Ag<sub>2</sub>SrTe<sub>2</sub> [C2/c]
functional: r2SCAN
heat of formation: -0.81 eV/atom

C<sub>6</sub>H<sub>6</sub>O<sub>7</sub> [P2<sub>1</sub>2<sub>1</sub>2<sub>1</sub>], 1 GPa
functional: DD-r2SCANH
calculated bandgap: 8.88 eV

CaMg<sub>2</sub>S<sub>3</sub> [C2/m]
functional: HSE06
calculated direct gap E<sub>g</sub>,dir: 4.539 eV
hole eff. mass (directional harmonic avg.): 0.514 m_0
G<sub>H</sub>: 46.97 GPa
Hill-averaged Young's modulus: 115.6 GPa
Poisson's ratio (Hill): 0.231
v<sub>L</sub> (polycrystal): 7.122 km s⁻¹

C10H12Br2CuN4O2 [P-1], at 4 GPa
functional: PBEsol+SOC
highest spin magnetic moment among all atomic sites: 0.451 μ_B
largest orbital moment magnitude on any atom: 0.012 μ_B

Sr2LuFeO6 [Fm-3m], +2% biaxial strain in the (001) plane
functional: HSE06
remark: not the ground state
highest spin magnetic moment among all atomic sites: 2.884 μ_B

ClSSc [Pmmn]
functional: HSE06+D3
mean atomic volume: 23.7 Å3/atom

CsNbS2 [P-6m2]
functional: vdW-DF-C09
remark: without LO-TO splitting
highest Γ-point phonon frequency: 405 cm⁻¹

MoSeTe [Cm]
functional: r2SCAN
remark: doubtful: it includes the strain energy of another functional's geometry
heat of formation: -0.50 eV/atom

wurtz-stannite Cu<sub>2</sub>HgSe<sub>4</sub>Si
functional: TPSS
remark: doubtful: the gap is so narrow that the bands may be crossed or inverted
calculated bandgap: 0.13 eV

O<sub>12</sub>Sc<sub>6</sub>W [R-3], +2% [1-100] uniaxial strain
functional: r2SCAN
mean atomic volume: 11.5 Å3/atom
experiment: unstrained O12Sc6W (R-3): volume = 11.64 Å³/atom (diffraction)

As<sub>3</sub>CuSn<sub>2</sub> [Cc]
functional: PET-OMAD-S (machine-learned potential)
lowest optical-branch frequency at the BZ center (negative for an imaginary mode): 39.57 cm⁻¹

Ba2PtNiO6 [Fm-3m]
functional: r2SCAN
heat of formation: -1.74 eV/atom